compound, space group, system, theory, remark, result, measured
InAuSb2, "P3m1, #156", -, PBE+D3(BJ), -, calculated band gap 0.00 eV, -
h-BN, P63/mmc, "+2.4% uniaxial strain along [11-20], other dimensions held", B3LYP, -, calculated band gap 5.07 eV, "unstrained BN (hexagonal, P63/mmc): band gap = 6.5 eV (approximate)"
YAl5N6, "P-3m1, #164", under 4 GPa, rev-vdW-DF2, -, volume 9.3 Å³ per atom, -
GeSb2SeTe3, "R3m, #160", under biaxial strain of -0.8% in the (0001) plane, rev-vdW-DF2, -, volume 28.7 Å³ per atom, -
LuAu3Al7, "R-3c, #167", -1% uniaxial strain parallel to [11-20], r2SCAN, -, volume 17.5 Å³ per atom, unstrained LuAu3Al7 (R-3c): volume = 17.52 Å³/atom (diffraction)
MnWAl2, "P4/mmm, #123", -, PET-OMat-S (machine-learned potential), -, formation energy -0.06 eV per atom, -
VS2, -, two-dimensional structure, PBE, -, mean distance to the nearest neighbour 2.354 Å; height between the outermost atoms 2.935 Å; lattice constant a 3.187 Å; mean distance from the V site to its 6 nearest neighbours 2.354 Å, -
YCu, "Pm-3m, #221", -, LDA, -, density of states within about 0.2 eV of the Fermi level 0.578 states/eV per atom; mean Fermi velocity 5.896 10⁵ m/s, -
Mg6GaSn, "P4/mmm, #123", -, SevenNet-0 (machine-learned potential), -, elastic constant C44 5.83 GPa; Poisson's ratio (Hill average) 0.411; longitudinal speed of sound in a polycrystal 3.945 km/s; transverse speed of sound in a polycrystal 1.535 km/s; elastic Debye temperature 185.7 K, -
LiInTe2, P-4m2, -, MS2, -, calculated band gap 1.27 eV, "LiInTe2 (tetragonal, I-42d): band gap = 1.5 eV (direct)"
ordered Ge0.5Si2.5N4, "R-3m, #166", -, HSE06@PBE, -, calculated smallest direct gap 3.750 eV, -
ordered Cd0.5Zn0.5O, "R3m, #160", -, PBE, doubtful: so small a gap may close between the k-points, calculated band gap 0.07 eV, -
CdCuO2, "P3m1, #156", -, PBEsol, -, volume 13.5 Å³ per atom, -
ordered In0.5Ga0.5AlO3, "Cm, #8", under biaxial strain of +1.5% in the (010) plane, MACE-MPA-0 (machine-learned potential), -, "energy relative to the unstrained cell 4.852 meV/atom; mean in-plane stress, positive in tension 4.541 GPa", -
Ni4TiGeO8, F-43m, -, r2SCAN, -, largest spin moment on one atom 1.660 μB, -
SbVC2, -, "two-dimensional structure, in-plane εxx = εyy = +1.2%", r2SCAN, -, "energy relative to the unstrained cell 4.757 meV/atom; mean in-plane stress, positive in tension 2.771 N/m", -
ScZnInO4, "R3m, #160", -, PBE, -, formation energy -2.16 eV per atom, -
ScTlSeTe, "R3m, #160", -, MACE-MPA-0 (machine-learned potential), -, lowest optical phonon at the zone centre (negative if imaginary) 40.13 cm⁻¹, -
ordered K1.5Na0.5CrO4, "P-3m1, #164", +1% uniaxial strain parallel to [0001], SevenNet-0 (machine-learned potential), -, volume 16.9 Å³ per atom, unstrained K1.5Na0.5CrO4 (P-3m1): volume = 15.96 Å³/atom (diffraction)
TeCr3O8, "Pm, #6", -, HSE06, -, largest spin moment on one atom 2.225 μB, -
Ce4AuAgCu2, Pmmm, -, PBE, -, lattice constant a 4.224 Å; lattice constant b 6.449 Å; lattice constant c 6.507 Å; density 9.297 g/cm³; mean distance to the nearest neighbour 2.965 Å, -
VMoSSe3, P3m1, -, rev-vdW-DF2, -, net magnetic moment 0.14 μB per atom, -
fluorite-type PbF2, -, -, PBE, -, volume 17.9 Å³ per atom, volume = 17.46 Å³/atom (diffraction)
PbGeC2, "P-4m2, #115", "+2% strain along the [110] axis, no transverse cell relaxation", PBE, without LO-TO splitting, highest zone-center phonon frequency 596 cm⁻¹, -
ordered Ge0.625Si0.375, "P3m1, #156", "+3.6% strain along the [1-100] axis, no transverse cell relaxation", GFN1-xTB (tight binding), -, "energy relative to the unstrained cell 11.34 meV/atom; uniaxial stress, positive in tension 4.151 GPa", -
hexagonal close-packed Ru, -, -, PBEsol, -, density of states within about 0.2 eV of the Fermi level 0.810 states/eV per atom; mean Fermi velocity 6.674 10⁵ m/s, -
OsRu3Sb8, "C2/m, #12", -, PET-OMat-S (machine-learned potential), -, shear modulus (Hill average) 71.01 GPa; Young's modulus (Hill average) 177.3 GPa; Poisson's ratio (Hill average) 0.249; longitudinal speed of sound in a polycrystal 4.784 km/s; transverse speed of sound in a polycrystal 2.767 km/s; elastic Debye temperature 326.9 K, -
rhombohedral GeSe, "R3m, #160", under biaxial strain of -1% in the (0001) plane, PET-MAD-S 1.6 (machine-learned potential), doubtful: it relaxed to a cell whose proportions differ from the given one's by over 8%, lowest optical phonon at the zone centre (negative if imaginary) 140.7 cm⁻¹, -
PbHgS2, "R3m, #160", under 3 GPa, r2SCAN+D3(BJ), -, volume 22.5 Å³ per atom, -
ZnS, "P3m1, #156", -1.2% uniaxial strain parallel to [0001], PBE, -, calculated smallest direct gap 2.219 eV, "unstrained ZnS (β, F-43m): band gap = 3.54 eV (300 K)"
ordered Ge0.25Si0.75, "P3m1, #156", "+1.6% strain along the [0001] axis, no transverse cell relaxation", MACE-MPA-0 (machine-learned potential), -, "energy relative to the unstrained cell 3.151 meV/atom; uniaxial stress, positive in tension 2.946 GPa", -
Ge3N4, I-43d, -, r2SCAN, doubtful: it includes the strain energy of another functional's geometry, formation energy -0.11 eV per atom, "Ge3N4 (phase not stated): formation enthalpy = -61.9 kJ/mol, or -0.0917 eV/atom (298 K)"